First-principles data

MS1 predicts that CrF6Li2Na (R-3) (cell parameters taken from NaLi2MoF6) has a largest local spin magnetic moment μ_spin of 2.846 μB. HSE06 predicts that LaIrCoO6 (P312) (at 2 GPa) has a largest local spin magnetic moment μ_spin of 1.531 μB. r2SCAN+D3(BJ) gives CaCu3O4 (Cmmm) a largest local spin magnetic moment μ_spin of 0.573 μB. r2SCAN+D3(BJ)+SOC gives beta-O (R-3m) (+1% (0001) biaxial strain) a largest local spin magnetic moment μ_spin of 0.832 μB and a magnitude of the largest atomic orbital magnetic moment of 0.000 μB. HSE06 predicts that Rb2CuNiCl6 (P-3m1) (+2% biaxial strain in the (0001) plane, other dimensions held) has a largest local spin magnetic moment μ_spin of 1.650 μB. optPBE-vdW gives InMnRh2 (P4/mmm) (parallel spins) a largest local spin magnetic moment μ_spin of 3.634 μB. TASK predicts that SrCrF4 (I4/mcm) (spins ferromagnetic) has a largest local spin magnetic moment μ_spin of 3.860 μB. HISS predicts that Hf3Rh4V (I4/mmm) (cell parameters taken from Nb3VRh4) (remark: doubtful) has a largest local spin magnetic moment μ_spin of 2.506 μB. HSE06 predicts that As2CrSe6 (R3) has a largest local spin magnetic moment μ_spin of 3.030 μB. LAK gives Ag2MnO6Se (R3) (cell parameters taken from Ag2MnTeO6) a largest local spin magnetic moment μ_spin of 3.000 μB. r2SCAN+D3(BJ) gives C10H2CuF12O4 (P-1) (pressurized to 2 GPa) a largest local spin magnetic moment μ_spin of 0.660 μB. PBEsol gives Mg2Mn2S3Te (R3m) a largest local spin magnetic moment μ_spin of 4.329 μB. HSE06 gives FeO6Sb2Sr (R3) (cell parameters taken from CaFeSb2O6) a largest local spin magnetic moment μ_spin of 3.665 μB. HSE06 gives Cr3Pb3STe5 (Cm) a largest local spin magnetic moment μ_spin of 3.847 μB. r2SCAN+rVV10 gives FOV (P4_12_12) a largest local spin magnetic moment μ_spin of 1.932 μB. HSE06 predicts that HfTaTi2O8 (C2/m) has a largest local spin magnetic moment μ_spin of 0.460 μB. HSE06 gives Cu2GaMnSe4 (I-42m) a largest local spin magnetic moment μ_spin of 4.301 μB. r2SCAN predicts that Cu2GeMnS4 (I-42m) has a largest local spin magnetic moment μ_spin of 4.323 μB. Experiment gives Cu2GeMnS4 (Pmn21) an ordered moment of 4.3 μB (for Mn, neutron diffraction). PBEsol gives LaNiO6Br (P312) (spins up-up-down) a largest local spin magnetic moment μ_spin of 1.569 μB and an energy relative to the FM-initialized state of -27.76 meV per Ni atom. TASK gives Pu2O2Te (P-3m1) a largest local spin magnetic moment μ_spin of 5.155 μB. HSE06+D3(BJ) gives C2CuN2Se2 (P21/c) (on the lattice of C2HgN2Se2) a largest local spin magnetic moment μ_spin of 0.355 μB. B1WC gives KO3Ru (P2_1/c) (-0.5% (001) biaxial strain) a largest local spin magnetic moment μ_spin of 0.631 μB. OFR2 predicts that FOTi (P4_12_12) (cell parameters taken from VOF) has a largest local spin magnetic moment μ_spin of 0.904 μB. HSE06 gives F8MnO2V2 (C2/m) (pressurized to 1 GPa) a largest local spin magnetic moment μ_spin of 4.600 μB. GAM predicts that Ba2MnP2O8 (C2/m) has a largest local spin magnetic moment μ_spin of 4.540 μB. HISS predicts that CCsO5Pu (P6_3/mmc) has a largest local spin magnetic moment μ_spin of 2.457 μB. HSE06 gives Pt2S6V (C2/m) (cell parameters taken from Pt2TaS6) a largest local spin magnetic moment μ_spin of 1.106 μB. HSE06 gives HfO8VW2 (C222) (cell parameters taken from HfTi2VO8) a largest local spin magnetic moment μ_spin of 2.280 μB. TPSSh predicts that F6MgMnRb2 (Fm-3m) (AFM stacking of FM (111) layers) has a largest local spin magnetic moment μ_spin of 4.636 μB. HSE06 gives ordered FeS0.25Te0.75 (P4mm) (+1.5% (001) biaxial strain) a largest local spin magnetic moment μ_spin of 2.961 μB. AM05+SOC gives Cs2H6MnNa (P-3m1) (+3% (0001) biaxial strain) a largest local spin magnetic moment μ_spin of 2.124 μB and a magnitude of the largest atomic orbital magnetic moment of 0.074 μB. GAM predicts that AgNiI4 (C2) (+3% shear strain between [010] and [100]) has a largest local spin magnetic moment μ_spin of 1.157 μB.